DFT results

Crystal; Space group; System; Method; Calculated band gap [eV]; measured
ScPO4; P21/c, monoclinic; on the lattice of ScSbO4; HSE06; 3.85; unstrained ScPO4 (I41/amd): optical gap = 7.0 eV (single crystal, excitonic)
Mg3CaO4; Pmmm, orthorhombic; -; r2SCAN; 4.87; -